{"compound": "Al1 Cu1 Mo1 Ni1", "space_group": "P4mm, #99", "method": "GGA-PBEsol", "density of states within about 0.2 eV of the Fermi energy [states/eV per atom]": 0.504, "avg. Fermi velocity vF [10⁵ m/s]": 4.773}
{"compound": "Cu1 Sb1 Te2", "space_group": "Cmmm, #65", "method": "HSE", "E_form [eV/atom]": 0.04}
{"compound": "ordered Mg0.5Cd0.5Se", "space_group": "R3m, #160", "method": "PET-OMat-S+D3(BJ) (machine-learned potential)", "modulus of rigidity (Hill average) [GPa]": 14.62, "E_Hill [GPa]": 39.94, "elastic stiffness coefficient c11 [GPa]": 73.74, "elastic stiffness coefficient c12 [GPa]": 40.20, "elastic stiffness coefficient c13 [GPa]": 35.33, "elastic stiffness coefficient c33 [GPa]": 77.47}
{"compound": "Li3 Pd7", "space_group": "C2/m, #12", "method": "r²SCAN", "remark": "doubtful: it includes the strain energy of another functional's geometry", "E_form [eV/atom]": -0.27}
{"compound": "ordered Cd0.5Hg0.5BeTe2", "space_group": "I-42m, #121", "method": "GGA-PBEsol", "E_form [eV/atom]": -0.25}
{"compound": "SrSn3Ti4O12", "space_group": "Amm2", "system": "at 16 GPa", "method": "evGW0@PBEsol", "theoretical minimum direct energy gap [eV]": 2.799}
{"compound": "Ag2 F8 Ir1 Sr1", "space_group": "P2/m, #10", "method": "DFT-LDA", "remark": "doubtful: the smearing may have much effect on the result", "largest local magnetic moment (spin contribution) [μB]": 0.000}
{"compound": "Al1 Mo3 Pt12", "space_group": "P4/mmm, #123", "system": "on the lattice of Cr3Pt12Al", "method": "HISS", "magnetization M [μ_B/atom]": 0.36}
{"compound": "O2 Rb1 Sc1", "space_group": "R-3m, #166", "method": "PBEsol0", "theoretical minimum direct energy gap [eV]": 5.993}
{"compound": "Pb7 S1 Se4 Te2", "space_group": "R-3m, #166", "system": "+1.6% uniaxial strain along [11-20]", "method": "GFN1-xTB (tight binding)", "mean atomic volume [Å3/atom]": 26.7}
{"compound": "Hg1 Li2 S1 Se3 Si1", "space_group": "Cm, #8", "system": "Cm order with 50% unlike pairs", "method": "GGA-PBEsol", "energy relative to the Cm ordering with 67% unlike pairs [meV per atom]": 2.859}
{"compound": "ordered Mg0.4Cd0.4Zn0.2Te", "space_group": "R3m, #160", "method": "GGA-PBEsol", "mean atomic volume [Å3/atom]": 25.8}
{"compound": "Al3 As7 In2 Sb2", "space_group": "R3m, #160", "method": "r²SCAN", "E_form [eV/atom]": -0.20}
{"compound": "B2 NpSe", "measured": "NpSe (Fm-3m): ordered moment = 1.3 μB (for Np)", "method": "PBEsol+D3(BJ)", "elastic stiffness coefficient c12 [GPa]": 76.05, "elastic stiffness coefficient c44 [GPa]": 68.41, "largest local magnetic moment (spin contribution) [μB]": 3.851, "Poisson's ratio (Hill)": 0.268, "longitudinal wave speed cL in a polycrystal [km/s]": 3.765, "shear sound speed (polycrystalline) [km/s]": 2.120}
{"compound": "ordered Cs1.5Na0.5S", "space_group": "P-4m2, #115", "method": "GGA-PBEsol", "wavenumber of the lowest-lying optical phonon at the Brillouin zone centre (negative if imaginary) [cm-1]": -42.83, "average electronic part of the relative permittivity": 3.739, "mean long-wavelength refractive index": 1.934}
{"compound": "Y2AgZn4Ga3", "space_group": "P-4m2", "method": "GGA-PBEsol", "mean atomic volume [Å3/atom]": 17.8}